First-principles data

Within r2SCAN meta-GGA, ScHfRhGa [P4mm] is found to have a mean Bader charge on scandium atoms of 1.50 e, a mean Bader charge on hafnium atoms of 1.42 e, a mean Bader charge on rhodium atoms of -1.74 e and a mean Bader charge on gallium atoms of -1.19 e.

Zr4InGe [P4/mcc] was studied in r2SCAN meta-GGA, where its formation enthalpy equals -0.52 eV per atom.

C9H8BrIOSe [P21] was studied in r2SCAN+rVV10, where its energy separation between the two highest valence bands equals 0.10 eV.

Na2CdTiF8 [Cmmm] was studied in r2SCAN shifted to the HSE06 gap, where its static refractive index n(0) equals 1.49, its high-frequency dielectric constant equals 2.22, its n(589 nm) equals 1.50, its static electronic birefringence equals 0.050, its optical anisotropy Δn (589 nm) equals 0.053 and its Abbe number Vd equals 49.

Within HSE06 hybrid DFT, KTl2TaSe4 [I-42m] is found to have a calculated Eg (direct) of 2.89 eV, a calculated SOC-corrected band gap of 2.48 eV and a calculated direct band gap with SOC of 2.65 eV.

La4CoInBi [Cmcm] was studied in r2SCAN meta-GGA, where its D(EF) with spin-orbit interaction equals 0.65 per eV per atom.

Within r2SCAN meta-GGA, BaYCuSeS2 [Cmcm] is found to have a cell volume per atom of 24.5 Å^3/atom.

Measurements on ZrSnSe3 (Pnma) find a band gap of 1.07 eV (orthorhombic needle-like phase, powder, diffuse reflectance). ZrSnSe3 [Pnma] was studied in HSE06 hybrid DFT, where its calculated Eg (direct) equals 1.19 eV, its calculated SOC-corrected band gap equals 1.16 eV and its calculated direct band gap with SOC equals 1.16 eV.

HfTiPt2 [Amm2] was studied in r2SCAN meta-GGA, where its G equals 59.9 GPa, its modulus of elasticity equals 162 GPa, its transverse contraction ratio equals 0.36, its D_calc equals 14.6 g/cm3, its bulk modulus −V(∂P/∂V) equals 181 GPa and its universal anisotropy index A^U equals 1.8.

Sr2(CN2)BrCl [Cm] was studied in r2SCAN meta-GGA, where its mean Sr Bader volume equals 18.7 Å³, its mean C Bader volume equals 6.7 Å³, its mean N Bader volume equals 18.9 Å³, its mean Br Bader volume equals 37.8 Å³ and its mean Cl Bader volume equals 33.8 Å³.

Within r2SCAN meta-GGA, NaTl2InF6 [Fm-3m] is found to have a sodium electric field gradient (Vzz) of 0.00 ×10²¹ V/m², a thallium electric field gradient (Vzz) of 0.00 ×10²¹ V/m², an indium electric field gradient (Vzz) of 0.00 ×10²¹ V/m², a fluorine electric field gradient (Vzz) of 6.27 ×10²¹ V/m² and a F quadrupolar asymmetry parameter ηQ of 0.00.

Within r2SCAN meta-GGA, Ba2Ir4In13 [Cmc21] is found to have a 5p-projected electron count per Ba site in the occupied bands of 5.9, a Ba 5p-band center vs. EF (occupied states) of -13.86 eV, a 5d-projected electron count per Ir site in the occupied bands of 8.2, an Ir 5d-band center vs. EF (occupied states) of -2.56 eV, a 5s-projected electron count per In site in the occupied bands of 1.1 and an In 5s-band center vs. EF (occupied states) of -5.71 eV.

AgAlBr3Cl [P1] was studied in r2SCAN+rVV10, where its electron effective mass at 17° from [1−10] equals 0.37 m₀, its electron effective mass at 15° from the normal to the ab plane equals 0.39 m₀ and its electron effective mass at 11° from [110] equals 0.40 m₀.

Ni9GeAs2 [P4/mmm] was studied in r2SCAN meta-GGA, where its 3d-projected electron count per Ni site in the occupied bands equals 8.9, its Ni 3d-band center vs. EF (occupied states) equals -2.18 eV, its 4s-projected electron count per Ge site in the occupied bands equals 1.5, its Ge 4s-band center vs. EF (occupied states) equals -10.13 eV, its 4p-projected electron count per Ge site in the occupied bands equals 3.0 and its Ge 4p-band center vs. EF (occupied states) equals -5.17 eV.

Within r2SCAN meta-GGA, Na2Ca3PuS6 [C2/m] is found to have a net spin moment of 0.33 μB/atom.

Within r2SCAN+rVV10, Sr8Sb5Br [I-4] is found to have an electron DOS effective mass of 0.44 m₀, a conduction-band effective DOS at 300 K of 7.3e+18 cm^-3, an energy separation to the next conduction band of 0.30 eV, a mh* of 0.64 m₀, a density of states effective mass of holes of 1.0 m₀ and an effective density of states in the valence band at 300 K of 2.5e+19 cm^-3.

Within r2SCAN+rVV10, Cs3LaY2Se6 [C2/m] is found to have a 5p-projected electron count per Cs site in the occupied bands of 6.0, a centroid of the occupied Cs 5p PDOS (E_VBM = 0) of -8.12 eV, a 5d-projected electron count per La site in the occupied bands of 1.7, a 4f-projected electron count per La site in the occupied bands of 0.2, a centroid of the occupied La 4f PDOS (E_VBM = 0) of -0.75 eV and a 4d-projected electron count per Y site in the occupied bands of 1.7.

Nb3MoCo2 [Fmm2] was studied in r2SCAN meta-GGA, where its Nb-4d N(EF) per eV per Nb atom equals 0.74, its Mo-4d N(EF) per eV per Mo atom equals 0.88 and its Co-3d N(EF) per eV per Co atom equals 0.52.

Within r2SCAN+U, Cs2TlCoF6 [Immm] is found to have a 5p-projected electron count per Cs site in the occupied bands of 5.9, a centroid of the occupied Cs 5p PDOS (E_VBM = 0) of -6.43 eV, a 6s-projected electron count per Tl site in the occupied bands of 1.8, a centroid of the occupied Tl 6s PDOS (E_VBM = 0) of -2.24 eV, a 6p-projected electron count per Tl site in the occupied bands of 0.4 and a centroid of the occupied Tl 6p PDOS (E_VBM = 0) of -4.35 eV.

Mg2MnPt9 [P4/mmm] was studied in r2SCAN meta-GGA, where its magnetization equals 0.27 T and its electron spin polarisation at εF equals 5 %.

Within r2SCAN meta-GGA, ScZnAl2 [P4/mmm] is found to have a reflectance at a wavelength of 450 nm of 59 %, a reflectance at a wavelength of 550 nm of 60 %, a reflectance at a wavelength of 633 nm of 55 % and a reflectance at a wavelength of 650 nm of 54 %.

Within r2SCAN meta-GGA, Ba4AuO [P21/m] is found to have an elastic tensor component C11 of 22.8 GPa, an elastic tensor component C12 of 13.2 GPa, an elastic tensor component C13 of 13.6 GPa, an elastic tensor component C22 of 24.7 GPa, an elastic tensor component C23 of 8.8 GPa and an elastic tensor component C33 of 19.6 GPa.

Within r2SCAN meta-GGA, Sc3Pd2Au3 [P-62m] is found to have a small-sphere absorption in water over the 400–700 nm range of 20 μm²/μm³ and a small-sphere absorption in water over the 700–1350 nm range of 6.0 μm²/μm³.

DyHo2YN4 [P2/m] was studied in r2SCAN meta-GGA, where its energy separation between the two highest valence bands equals 0.00 eV.

Within r2SCAN meta-GGA, Sc3Au4Al7 [C2/m] is found to have a G of 54.4 GPa, a modulus of elasticity of 141 GPa, a transverse contraction ratio of 0.29, a D_calc of 7.43 g/cm3, a bulk modulus −V(∂P/∂V) of 113 GPa and a universal anisotropy index A^U of 0.24.

Ti6InSb [Amm2] was studied in r2SCAN meta-GGA, where its formation enthalpy equals -0.32 eV per atom.

Within r2SCAN meta-GGA, Ca2Ni5Zn5 [Pmmm] is found to have an interband ε2 at 3 eV of 11 and an interband ε2 at 5 eV of 4.5.

PmRhH6 [R-3m] was studied in r2SCAN shifted to the HSE06 gap (remark: 4f levels left out), where its calculated absorption onset relative to the band gap equals 1.04 eV, its threshold energy for direct absorption of 10 per micrometer equals 3.21 eV, its direct absorption coefficient at 589 nm equals 0.00 per μm and its theoretical maximum power conversion efficiency of a 0.5 μm thick solar cell from direct absorption equals 1.9 %.

Within r2SCAN+rVV10, Am3Bi [P63/mmc] is found to have an Am-6d N(EF) per eV per Am atom of 0.69, an Am-5f N(EF) per eV per Am atom of 0.37, a Bi-6s N(EF) per eV per Bi atom of 0.049 and a Bi-6p N(EF) per eV per Bi atom of 0.15.

Within r2SCAN meta-GGA, V9Mo [C2/m] is found to have a net spin moment of 0.00 μB/atom.

Within r2SCAN meta-GGA, BaMg2Sn2 [P4/nmm] is found to have a Fermi-level density of states of 0.22 per eV per atom.

Li3CrU2S6 [P-1] was studied in r2SCAN meta-GGA, where its energy above hull (E_hull) equals 60 meV atom⁻¹, its cohesive energy equals 4.63 eV per atom, its D_calc equals 5.14 g/cm3 and its DFT+SOC formation energy equals -1.555 eV per atom.